Calculated properties

In the lab, MoNi3 (Pmmn) shows a volume of 11.90 Å³/atom (diffraction). With r2SCAN meta-GGA, we obtain for MoNi₃ (Pmmn) a volume of 12 Å³ per atom.
Calculations on ZnIn₂SnP₄ (I4̄) with r2SCAN+rVV10 yield a volume of 24 Å³ per atom.
With optB86b-vdW, we obtain for Ba₃CaSi₂ (Ibam) a volume of 35 Å³ per atom.
As measured, Sr3(BO3)2 (R-3c) has a volume of 13.48 Å³/atom (diffraction). With HSE06 hybrid DFT, we obtain for strontium orthoborate (Sr₃(BO₃)₂) (R3̄c) a volume of 14 Å³ per atom.
Calculations on La₃Au₃Bi₄ (I4̄3d) with r2SCAN+rVV10 yield a volume of 28 Å³ per atom.
As measured, CrReO4 (C2/m) has a volume of 10.23 Å³/atom (diffraction). With r2SCAN+rVV10, we obtain for CrReO₄ (C2/m) a volume of 10 Å³ per atom.
With r2SCAN meta-GGA, we obtain for HfCuCd2 (I4/mmm) a volume of 18 Å³ per atom.
Calculations on Sc₄Ga₂O (Fd3̄m) with r2SCAN meta-GGA yield a volume of 17 Å³ per atom.